* AlCo6P4 (aluminum cobalt phosphide) [P-6m2, no. 187]: r²SCAN+rVV10 volume 10.9 Å³/atom
* HfTi2N [Cmmm]: r²SCAN volume 14.8 Å³/atom
* Ca-Ga-Al compound Ca2Ga3Al [Cm, no. 8]: r²SCAN+D3(BJ) volume 20.8 Å³/atom
* L12 TiPd3, -3% uniaxial strain along [111]: CHGNet 0.3.0 (machine-learned potential) volume 15.1 Å³/atom; vs lab value: unstrained TiPd3 (Pm-3m): volume 13.94 Å³/atom (diffraction)
* Li2Cu2TiS4 (lithium copper titanium sulfide) [I-42m, no. 121]: HSE volume 19.0 Å³/atom
* zinc-blende GaAs [F-43m]: PET-OMAD-S (machine-learned potential) volume 22.7 Å³/atom; vs lab value: volume 22.59 Å³/atom (diffraction)
* InAl5As3P3 [P3m1], -3% biaxial strain in the (0001) plane: PET-OMAD-S (machine-learned potential) volume 21.5 Å³/atom
* NiAsSe [Pmn21, no. 31]: LDA volume 16.3 Å³/atom; vs lab value: NiAsSe (P213): volume 16.66 Å³/atom (diffraction)
* La-Hg-Al compound LaHg3Al [I4mm, no. 107], +1% biaxial strain in the (001) plane: HSE volume 24.4 Å³/atom
* In4AsSb3 [Pmm2], -1% biaxial strain in the (001) plane: PET-OMat-S (machine-learned potential) volume 34.4 Å³/atom
* SnTe (tin telluride) [R-3m, no. 166], +1.5% biaxial strain in the (0001) plane: optB88-vdW volume 36.6 Å³/atom; vs lab value: unstrained SnTe (Fm-3m): volume 31.11 Å³/atom (diffraction)
* Ti-Rh-Cu-Ga compound TiRhCuGa [F-43m, no. 216], +1.2% biaxial strain in the (111) plane: rMS-RPBEl volume 14.1 Å³/atom
* Ta-Pt compound Ta5Pt [C2/m, no. 12], +1.5% biaxial strain in the (100) plane: EAM (force field) volume 18.0 Å³/atom
* AgAlO2 [P63/mmc]: CHGNet 0.3.0 (machine-learned potential) volume 11.4 Å³/atom; vs lab value: volume 11.09 Å³/atom (diffraction)
* Ca-In-Al compound Ca3In2Al [P4/mmm, no. 123]: r²SCAN volume 27.3 Å³/atom
* Ti-Zr compound Ti4Zr [I4/m, no. 87]: r²SCAN volume 18.5 Å³/atom
* W-Ti compound W3Ti [Fm-3m, no. 225]: HISS volume 15.6 Å³/atom
* pyrochlore Lu2Ge2O7: GGA-PBEsol volume 10.8 Å³/atom; vs lab value: Lu2Ge2O7 (P41212): volume 12.43 Å³/atom (diffraction)
* Sr-Y-Ir compound SrYIr4 [F-43m, no. 216]: HSE volume 18.2 Å³/atom
* Ta-Pd-Cu compound TaPd2Cu [I4/mmm, no. 139]: vdW-DF3-opt2 volume 14.5 Å³/atom
* LuFCl2 [C2/c, no. 15], at 4 GPa: MS0 volume 18.5 Å³/atom
* Mg4RhCu [I422]: PET-OMat-S (machine-learned potential) volume 18.3 Å³/atom
* SiH3Br [Cmc21, no. 36], at 3 GPa: MACE-MPA-0+D3(BJ) (machine-learned potential) volume 14.3 Å³/atom
* MgZn3TeSe3 [Pm, no. 6]: HSE volume 25.4 Å³/atom
* Mg2Si2PSbAs2 [C2, no. 5], +3% biaxial strain in the (001) plane: vdW-DF3-opt1 volume 25.0 Å³/atom
* La-Ag-Pt compound LaAg2Pt3 [Cmmm, no. 65]: r²SCAN+SOC volume 19.5 Å³/atom
* InAl2GaAs2Sb2 [Pm, no. 6], +0.75% biaxial strain in the (010) plane: r²SCAN volume 27.6 Å³/atom
* YPd2Ge2 (yttrium palladium germanide) [I4/mmm, no. 139], +1% uniaxial strain along [100]: vdW-DF-C09 volume 18.1 Å³/atom
* Ta2NbSi6 (tantalum niobium silicide) [C222, no. 21]: TPSS volume 14.4 Å³/atom
* Ir-Ag-Cu-Al compound IrAg2CuAl4 [P3m1, no. 156], -0.8% uniaxial strain along [11-20]: PET-MAD-S 1.6 (machine-learned potential) volume 15.7 Å³/atom
* AuGeAs2 [C2/m, no. 12], at 10 GPa: GGA-PBEsol volume 17.7 Å³/atom
* CaCdPH [P63mc]: PBEsol+D3(BJ)-ATM volume 17.6 Å³/atom